DFT results

A 2D form of WMoS₂Se₂ [C2/m, No. 12] (1 layer thick) was studied in rev-vdW-DF2 (remark: doubtful), where its electron affinity (EA) equals 3.60 eV.

Within r²SCAN, the neutral point defect Vac_Ag in Ag₆TeO₆ [R3̄, No. 148] (26-atom simulation cell) (remark: doubtful: the moment doesn't fit the electron count, so bands are partly filled on this k-mesh) is found to have a calculated largest gap near E_F of 0.442 eV and a calculated E_gap (HOMO-LUMO) of 0.000 eV.

Within N12, PdSn [P6₃/mmc, No. 194] is found to have a density of states N(E) averaged over approximately E_F ± 0.2 eV of 0.493 states/eV per atom and a ⟨v_F⟩ of 7.921 10⁵ m/s.

The point defect Cl_O in Na₂Ba₂UO₂S₄ [P1̄, No. 2] (1/6 substitution) was studied in PBEsol, where its substitution energy equals 2.50 eV.

Within HSE06+D3(BJ), a sheet of NbWMoSe6 [Cm] (1 layer) is found to have a work function of 5.52 eV.

Within MACE-MPA-0 (machine-learned potential), the neutral point defect Ir_Ti in LaTi₂Ir₂ [I4/mmm, No. 139] (25-atom simulation cell, with respect to the elemental phases) is found to have a formation energy E_f of 0.75 eV.

Within HSE06, the neutral point defect Scᵢ in Sc₂Rh₅P₂ [P4/mmm, No. 123] (36-atom simulation cell, with respect to the elemental phases) (remark: doubtful: it includes the strain energy of another functional's geometry) is found to have a formation energy E_f of 3.72 eV.

Nb4AlC3 [P63/mmc] was studied in HSE06, where its density of states N(E) averaged over approximately E_F ± 0.4 eV equals 0.246 states/eV per atom.

Within r²SCAN, Hf₆HgPb₂ [P6̄2m, No. 189] is found to have a V/N of 22.4 Å3/atom.

CaPdCd [Pnma, No. 62] was studied in PET-OMat-S (machine-learned potential), where its V/N equals 23.0 Å3/atom.

The neutral point defect Vac_Te (site 5 of 6) in WMo₃S₂Te₆ [Cm, No. 8] (24-atom simulation cell, with respect to the elemental phases) was studied in r²SCAN+rVV10, where its formation energy E_f equals 2.98 eV.

The point defect Bi_Se in CuGa₂AsSe₂ [I4̄m2, No. 119] (1/10 substitution) was studied in r²SCAN+D4, where its substitution energy equals 1.98 eV.

Within r²SCAN, the (100) surface of Pt₂CuIn [I4/mmm, No. 139] (8.1 Å thick) is found to have a surface energy per unit area of 1.65 J m⁻².

Ta₂RuNiSi₂ [R3m, No. 160] was studied in PBEsol, where its orientationally averaged effective hole mass (harmonic average) equals 0.595 m0, its Voigt–Reuss–Hill shear modulus equals 86.83 GPa, its polycrystalline Young's modulus (Hill) equals 228.1 GPa, its elastic constant C11 equals 322.5 GPa and its elastic constant C12 equals 146.3 GPa.

Within PBEsol, the point defect Nb_Rh in RhCo₃ [Pm3̄m, No. 221] (1/8 substitution) is found to have a density of states N(E) averaged over approximately E_F ± 0.4 eV of 1.345 states/eV per atom, a DOS spin polarization near E_F of -33.88 %, a cell spin magnetic moment of 40.65 μB and a largest atomic spin magnetic moment of 1.635 μB.

Within r²SCAN+SOC, Sr2PdIn2Sn4 [I4/mmm] is found to have a density of states N(E) averaged over approximately E_F ± 0.4 eV of 0.466 states/eV per atom.

The (010) surface of Ti2NiAs [P21/m] (3.6 Å film) was studied in LDA, where its density of states N(E) averaged over approximately E_F ± 0.2 eV equals 1.474 states/eV per atom.

Within r²SCAN+SOC, the (112̄0) surface of Li₂BaCaP₂ [P3̄m1, No. 164] (6.6 Å thick) is found to have a calculated band gap of 1.21 eV.

Within LDA, the (001) surface of La4YSe5 [I4/m] (6.0 Å film) (remark: doubtful: it includes the strain energy of another functional's geometry) is found to have a surface energy per unit area of 0.63 J m⁻².

The point defect Hg_Al (site 2 of 2) in D022 VAl₃ [I4/mmm, No. 139] (1/27 substitution) was studied in PBEsol, where its substitution energy equals 0.97 eV.

Within MACE-MPA-0 (machine-learned potential), TiTaNbMn3 [I4/mmm] is found to have a V/N of 14.0 Å3/atom.

Within PBEsol, Ru substituting for Ti (site 2 of 2) in γ-Ti3O5 [C2/c] (1 in 12) is found to have a density of states N(E) averaged over approximately E_F ± 0.4 eV of 0.608 states/eV per atom, a DOS spin polarization near E_F of 5.43 %, a cell spin magnetic moment of 0.886 μB and a largest atomic spin magnetic moment of 0.113 μB.

The (100) surface of Sc₄GeO₈ [C2/m, No. 12] (15.1 Å thick) was studied in PBEsol, where its surface energy per unit area equals 1.17 J m⁻².

Within HSE06, Zn₃V₂O₈ [Cmce, No. 64] is found to have a calculated largest gap near E_F of 4.507 eV and a calculated E_gap (HOMO-LUMO) of 4.507 eV. Experiment gives Zn3V2O8 (Cmce) a band gap of 2.96 eV (powder, UV-vis absorption edge with integrating sphere).

Within HSE06, the (101̄1) surface of Cr₈Ru₅ [R3̄m, No. 166] (11.8 Å thick) is found to have a work function of 4.45 eV.

Within SevenNet-0 (machine-learned potential), Fe3Pt2Ni5 [P4/mmm] is found to have an incompressibility of 230 GPa.

Within PBEsol, Mg₃HgTe₄ [P4̄3m, No. 215] is found to have an incompressibility of 38 GPa.

Within PET-OMat-S (machine-learned potential), BaMgAg₂In₂ [P3̄m1, No. 164] is found to have a formation energy from the elements of -0.30 eV atom⁻¹.

Within WC, Cd2Nb2O7 [C2/m] (remark: doubtful: it includes the strain energy of another functional's geometry) is found to have a formation energy from the elements of -2.12 eV atom⁻¹.

The point defect Ni_Pt (7-fold site) in Nb₄Pt₅Sn₅ [P1, No. 1] (1/10 substitution) was studied in PBEsol, where its calculated largest gap near E_F equals 0.784 eV and its calculated E_gap (HOMO-LUMO) equals 0.784 eV.

In₄Al₂B₂Sb₇As [Imm2, No. 44] was studied in LDA (remark: doubtful: it includes the strain energy of another functional's geometry), where its enthalpy of mixing ΔH_mix from the Amm2 end members In₂AlBAs₄ and In₂AlBSb₄ equals 42.44 meV atom⁻¹.

The (110) surface of thortveitite-type Sc₂Ge₂O₇ (10.3 Å thick) was studied in LDA, where its electron affinity (EA) equals 3.57 eV.